DFT results

CeCuGe (space group P63/mmc), +0.8% biaxial strain in the (0001) plane | AM05 | mean density of states in a window of roughly ±0.2 eV centred on EF: 2.798 states/eV per atom | spin polarization around the Fermi energy: 72.39 % | largest atomic spin magnetic moment: 0.653 μB | strain energy: 0.911 meV per atom | mean in-plane stress (negative in compression): 0.988 GPa [experiment: unstrained CeCuGe (P63/mmc): ordered moment = 1.11 μB (for Ce, 1.5 K, neutron powder diffraction)]
chi-WCo3, -3% uniaxial strain along [0001], other dimensions held | WC | mean density of states in a window of roughly ±0.2 eV centred on EF: 0.780 states/eV per atom | spin polarization around the Fermi energy: -2.20 % | largest atomic spin magnetic moment: 0.275 μB